Formula; Space group; System; Functional; Remark; Result; experiment
Ta3V3GaGe; R3; -; DFT (PBEsol); -; "lattice parameter a 7.022 angstrom; unit-cell edge length c 8.453 angstrom; calculated density 11.56 g cm⁻³; average nearest-neighbor distance ⟨d_NN⟩ 2.529 angstrom; shortest center-to-vertex distance in the V coordination polyhedron 2.459 angstrom; longest V bond length in the first coordination shell 3.160 angstrom"; -
HfRhGe; P-62m; ε_biax = -2% in the (0001) plane; PET-OMat-S (machine-learned potential); -; atomic volume 16.3 Å^3/atom; -
MgCu2Se2; P-4m2; -; DFT (PBEsol); doubtful; "C44 22.90 GPa; ν_VRH 0.357; longitudinal acoustic velocity (polycrystalline average) 4.277 km s⁻¹; transverse sound velocity v_t of the polycrystalline aggregate 2.019 km s⁻¹; θ_D from the mean sound velocity 252.8 K"; -
ordered Cs0.5Rb0.5GeCl3; Pm; -1.6% [100] uniaxial strain; DFT (PBEsol); -; "lattice parameter a 5.734 angstrom; unit cell dimension b 7.066 angstrom; unit-cell edge length c 7.978 angstrom; calculated density 3.082 g cm⁻³; average nearest-neighbor distance ⟨d_NN⟩ 2.540 angstrom; shortest center-to-vertex distance in the Ge coordination polyhedron 2.328 angstrom"; -
B2 LuAu; Pm-3m; -1% biaxial strain in the (111) plane; r2SCAN meta-GGA; -; atomic volume 21.4 Å^3/atom; unstrained LuAu (Pm-3m): volume = 21.35 Å³/atom (diffraction)
Al3As2Sb; I-4m2; +0.75% [001] uniaxial strain; MACE-MPA-0 (machine-learned potential); -; atomic volume 25.3 Å^3/atom; -
ordered GaP0.75As0.25; Cm; -3% [010] uniaxial strain; revPBE+D3(BJ); -; calculated band gap E_g 1.18 eV; GaP0.75As0.25 (alloy, F-43m): band gap = 2.12 eV (300 K, indirect, single-crystal epitaxial film, optical measurement)
cubic perovskite PbSnO3; Pm-3m; +1% uniaxial strain along [001]; vdW-DF-C09; -; CBM effective mass 0.22 m_0; -